DFT results

face-centered cubic Ir by PET-MAD-S 1.6 (machine-learned potential) -> B_0 273 GPa; vs measured: bulk modulus = 383 GPa (fcc, powder, 300 K, diamond-anvil cell x-ray diffraction)
monoclinic HfPtS4 (P2/m, monoclinic) by MACE-MPA-0+D3(BJ) (machine-learned potential) -> B_0 50 GPa
rhombohedral Mo6SbSe8 (R-3, rhombohedral) by GFN1-xTB (tight binding) -> B_0 59 GPa
rhombohedral InO3Sc (R3, rhombohedral) by DFT (PBE) -> B_0 126 GPa
tetragonal AlGa2N4Sc (P-42m, tetragonal) by PET-OMat-S (machine-learned potential) -> B_0 160 GPa
CuWMoAl (F-43m) by EAM (force field) -> B_0 137 GPa
rhombohedral Hf2O8SnZr (R3m, rhombohedral) by MACE-MPA-0 (machine-learned potential) -> B_0 239 GPa
tetragonal BKLi2N2 (I4/mmm, tetragonal) by DFT (LDA) -> B_0 67 GPa
monoclinic BaO3P (P21/c, monoclinic) by MACE-MPA-0 (machine-learned potential) -> B_0 37 GPa
CrAsO4 (Cmcm) by SevenNet-0 (machine-learned potential) (remark: not the ground state) -> B_0 89 GPa
rhombohedral C2N3Zr5 (R-3m, rhombohedral) by MACE-MPA-0 (machine-learned potential) -> B_0 258 GPa
HfRuTiN3 (P3m1) by MACE-MPA-0 (machine-learned potential) -> B_0 157 GPa
tetragonal AlAs5Ga4 (I-4, tetragonal) by GFN1-xTB (tight binding) -> B_0 51 GPa
cubic CrN by DFT (PBEsol) (remark: not the ground state) -> B_0 209 GPa; vs measured: bulk modulus = 257 GPa (powder, 300 K, synchrotron X-ray diffraction in a large-volume press)
2H-Ge by GFN1-xTB (tight binding) -> B_0 70 GPa; vs measured: Ge (Fd-3m): bulk modulus = 75.8 GPa
rhombohedral CdS5Zn4 (R3m, rhombohedral) by Stillinger-Weber (force field) -> B_0 79 GPa
monoclinic CoGe2Pt3Si2 (Pm, monoclinic) by MACE-MPA-0 (machine-learned potential) -> B_0 173 GPa
2H-WSe2 (P63/mmc) by rev-vdW-DF2 -> B_0 51 GPa; vs measured: bulk modulus = 72 GPa
Heusler AlRu2Ti by SevenNet-l3i5 (machine-learned potential) -> B_0 181 GPa
monoclinic NaS4Sb2Tl (C2/m, monoclinic) by PET-OMAD-S (machine-learned potential) -> B_0 38 GPa
ZrSiC2 (P63mc) by MACE-MPA-0 (machine-learned potential) -> B_0 147 GPa
tetragonal CrHfO6Sr2 (P4/mmm, tetragonal) by PET-OMat-S (machine-learned potential) -> B_0 157 GPa
monoclinic MoO4W (Cm, monoclinic) by PBE+D3(BJ) -> B_0 106 GPa
monoclinic CaCdMg2Te4 (Cm, monoclinic) by SevenNet-0 (machine-learned potential) -> B_0 35 GPa
monoclinic Co3NiTe4 (P2/m, monoclinic) by MACE-MPA-0 (machine-learned potential) -> B_0 89 GPa
CoCu2 (Fm-3m) by PET-OMat-S (machine-learned potential) -> B_0 108 GPa
orthorhombic GeSi (Pmma, orthorhombic) by DFT (PBEsol) -> B_0 81 GPa
cubic Fe4HfSc (F-43m, cubic) by PET-OMat-S (machine-learned potential) -> B_0 111 GPa
tetragonal AsGa4PSb2 (P-42m, tetragonal) by DFT (PBE) -> B_0 54 GPa
Li2InBiS4 (C2/m) by PET-MAD-S 1.6+D3(BJ) (machine-learned potential) -> B_0 50 GPa
Cu (Fm-3m) by revPBE -> B_0 127 GPa; vs measured: bulk modulus = 138 GPa (293 K, 99.9% purity)
cubic MoNb (Pm-3m, cubic) by DFT (PBEsol) -> B_0 234 GPa